First-principles data

Within GGA-PBEsol, SrHfNiAs2 (I-4m2) (on the lattice of SrTiNiAs2) is found to have a lowest zone-centre optic mode frequency (negative when imaginary) of 93.75 1/cm.
Al$_{2}$GaIn$_{2}$Sb$_{5}$ (Imm2) was studied in PET-MAD-S 1.6+D3(BJ) (machine-learned potential), where its Θ$_{D}$ (elastic) equals 225.8 K.
Within MS2, CaAlGaSe4 (Ama2) is found to have an electron effective mass m* of 0.45 mₑ.
Within SevenNet-l3i5 (machine-learned potential), Ag$_{2}$CuCoPb$_{4}$N$_{2}$ (I4/mmm) is found to have a bulk modulus K of 62 GPa.
AlRh$_{2}$Ta (P4/mmm) was studied in r2SCAN meta-GGA, where its density of states N(E) averaged over approximately E$_{F}$ ± 0.4 eV equals 0.485 states/eV per atom.
HgK$_{2}$SiS$_{3}$Se (Cm) was studied in WC, where its cell volume per atom equals 26.1 Å3/atom.
Pd$_{2}$Zr (Fddd) was studied in PET-OMat-S (machine-learned potential), where its cell volume per atom equals 17.3 Å3/atom.
Within rev-vdW-DF2, CsRb$_2$KS$_2$ (P$\bar{4}$m2) (+3.6% uniaxial strain along [100]) is found to have a cell volume per atom of 39.2 Å3/atom.
CuPtAsS$_{2}$ (Cmc2$_{1}$) was studied in HISS, where its cell volume per atom equals 17.3 Å3/atom. Experimentally, it has a volume of 17.45 Å³/atom (diffraction).
SrBrCl (F$\bar{4}$3m) was studied in GGA-PBEsol, where its shear modulus (VRH average) equals 10.57 GPa, its modulus of elasticity (Hill average) equals 28.77 GPa, its highest phonon frequency at q = 0 for the cell used in the calculation equals 164.5 1/cm, its mixing enthalpy with respect to Fm$\bar{3}$m SrCl$_{2}$ and Fm$\bar{3}$m SrBr$_{2}$ equals 16.67 meV per atom, its Poisson's ratio (Hill) equals 0.361 and its longitudinal sound velocity v$_{l}$ (polycrystalline) equals 3.609 km s⁻¹.
Within rVV10, Ti$_{2}$SnSe$_{6}$ (R$\bar{3}$) is found to have a lowest zone-centre optic mode frequency (negative when imaginary) of 45.14 1/cm.
In$_{4}$NAs$_{2}$P (R3m) was studied in PET-OMAD-S (machine-learned potential), where its shear modulus (VRH average) equals 26.43 GPa, its modulus of elasticity (Hill average) equals 69.90 GPa, its elastic tensor component C$_{11}$ equals 103.4 GPa, its elastic tensor component C$_{12}$ equals 46.35 GPa, its elastic tensor component C$_{13}$ equals 41.13 GPa and its elastic tensor component C$_{33}$ equals 128.6 GPa.
In3Al3N2As4 (P3m1) was studied in r2SCAN meta-GGA (remark: without LO-TO splitting), where its highest phonon wavenumber at q = 0 (without LO–TO splitting) equals 699 1/cm.
Within HSE06 hybrid DFT, L10 PdNi (remark: without LO-TO splitting) is found to have a highest phonon wavenumber at q = 0 (without LO–TO splitting) of 225 1/cm.
Pt$_{4}$VMnTa$_{2}$ (Cmmm) was studied in GGA-PBEsol, where its formation energy from the elements equals -0.60 eV/atom.
PtCs$_{2}$P$_{2}$ (Cmcm) was studied in PET-OMAD-S (machine-learned potential), where its lowest zone-centre optic mode frequency (negative when imaginary) equals 39.96 1/cm.
Within GGA-PBEsol, Zr$_{2}$Nb$_{3}$Sc (P$\bar{6}$2m) is found to have a lowest zone-centre optic mode frequency (negative when imaginary) of -54.10 1/cm.
Al$_{2}$GaIn$_{2}$As$_{5}$ (R3m) (at the lattice parameters of In$_{2}$GaAl$_{2}$P$_{5}$) was studied in r2SCAN meta-GGA, where its average distance from each atom to its closest neighbor equals 2.405 Å and its average distance from the As site to its 4 nearest neighbors equals 2.447 Å.
Within GGA-PBEsol, GaKSe$_{2}$ (I4/mcm) (at the lattice parameters of KGaPo$_{2}$) (remark: without LO-TO splitting) is found to have a highest phonon wavenumber at q = 0 (without LO–TO splitting) of 233 1/cm.
CaAg2In (Fm-3m) (at 3 GPa) was studied in DFT-LDA, where its lowest zone-centre optic mode frequency (negative when imaginary) equals 89.92 1/cm.
FeLaSr$_{2}$O$_{6}$ (Fm$\bar{3}$m) was studied in GGA-PBEsol (remark: not the ground state; doubtful), where its m$_{h}$* (harmonic average over directions) equals 1.791 mₑ.
In$_{5}$NP$_{4}$ (R3m) (uniaxial ε_[0001] = +3%, ε$_{⊥}$ = 0) was studied in GGA-PBEsol, where its lowest zone-centre optic mode frequency (negative when imaginary) equals 37.74 1/cm.
Within r2SCAN meta-GGA, V$_{2}$HfCN$_{2}$ (I4mm) is found to have a volumetric mass density of 8.868 g cm⁻³, an average distance from each atom to its closest neighbor of 2.031 Å, a length of lattice vector a of 3.022 Å, a length of lattice vector c of 13.14 Å and an average distance from the V site to its 6 nearest neighbors of 2.151 Å.
AuPt (R$\bar{3}$m) was studied in r2SCAN meta-GGA, where its density of states N(E) averaged over approximately E$_{F}$ ± 0.4 eV equals 0.619 states/eV per atom.